DFT results

As measured, MgTiO3 (R-3) has a volume of 10.26 Å³/atom (diffraction). Calculations on LiNbO3-type MgTiO3 with optB88-vdW yield an atomic volume of 10 Å³ per atom.

With r²SCAN, we obtain for ZnTl2SnP4 in I-42m an atomic volume of 25 Å³ per atom.

With PBEsol, we obtain for HfTi2SiC4 in P3m1 (+0.8% biaxial strain in the (0001) plane) an atomic volume of 13 Å³ per atom.

Calculations on SrGe3Si in I4mm with PBEsol yield an atomic volume of 21 Å³ per atom.

With r²SCAN, we obtain for In2Al2PSb3 in P3m1 a formation energy per atom of -0.3 eV/atom.

With PBEsol, we obtain for ordered In0.25Al0.75N in Pm an electron band mass of 0.25 m_0.

Calculations on Ru4RhAg in P-6m2 with optPBE-vdW yield a DOS within ~0.2 eV of EF of 1.129 states/eV per atom.

Experimentally, unstrained TaPd2 (Immm) has a volume of 15.36 Å³/atom (diffraction). With SevenNet-l3i5 (machine-learned potential), we obtain for TaPd2 in Immm (-1.5% biaxial strain in the (100) plane) an atomic volume of 16 Å³ per atom.